DFT results

| formula | symmetry | case | theory | remark | result | observed |
|---|---|---|---|---|---|---|
| SrMg2Ag4 | I4/mmm | +1% uniaxial strain along [110] | HSE06 | - | theoretical band-gap energy 0.00 eV | - |
| Fe$_{6}$CoNi$_{5}$ | #10 | at 9 gigapascals | PBEsol+DMFT | - | maximum PM-phase persistent d-shell moment 1.870 Bohr magnetons; max. instantaneous d moment 2.389 Bohr magnetons | - |
| Ni | - | - | r²SCAN | - | bulk elastic modulus 214 GPa | bulk modulus 186 GPa |
| PdBiSe | P213 | - | r²SCAN | - | E$_{f}$ -0.40 eV atom⁻¹ | - |
| Sc$_{3}$CoIn | #194 | - | r²SCAN | - | V/N 21.0 A^3/atom | - |
| L12 Ni$_{3}$Fe | - | - | r2SCAN-L | - | electronic density of states near the Fermi level (within about 0.2 eV) 0.707 states/eV per atom; ⟨v$_{F}$⟩ 3.175 10⁵ m/s; near-E$_{F}$ spin polarization -60.43 %; largest atomic spin magnetic moment 2.973 Bohr magnetons | ordered moment 2.97 μB (Cu3Au type, for Fe, ordered, neutron diffraction) |
| C$_{46}$H$_{54}$Si$_{2}$ | #2 | - | HSE06+D3(BJ) | doubtful: the cell isn't fully relaxed | theoretical band-gap energy 1.82 eV | - |
| BeHg$_{3}$S$_{4}$ | #215 | at 1 gigapascals | GGA-PBEsol | - | energy at which optical absorption first reaches 10 per micrometre 2.092 eV; optical reflectivity at a wavelength of 589 nm 30.46 %; index of refraction n for 589 nm light 3.390; extinction coefficient at 589 nm 0.476; index of refraction n for 193 nm light 2.156; extinction coefficient at 193 nm 1.564 | - |
| ScCu$_{2}$Zn | #221 | - | AM05 | doubtful: it includes the strain energy of another functional's geometry | total-energy difference E − E(ordered Fm$\bar{3}$m) 78.41 meV atom⁻¹ | - |
| AgAuSiSSe2 | P21 | - | HSE06 | doubtful: the cells may differ in a second way, such as a distortion that only some of them made, so their differences needn't come from the stated change | energy at which optical absorption first reaches 10 per micrometre 3.631 eV; optical reflectivity at a wavelength of 589 nm 16.49 %; index of refraction n for 589 nm light 2.368; extinction coefficient at 589 nm 0.000; index of refraction n for 193 nm light 1.926; extinction coefficient at 193 nm 1.514 | - |
| Be$_{2}$Mg$_{5}$ZnS$_{8}$ | #5 | - | HSE06 | - | V/N 19.9 A^3/atom | - |
| double perovskite IrZnLa<sub>2</sub>O<sub>6</sub> | - | external pressure of 5 GPa | r²SCAN | - | V/N 12.3 A^3/atom | - |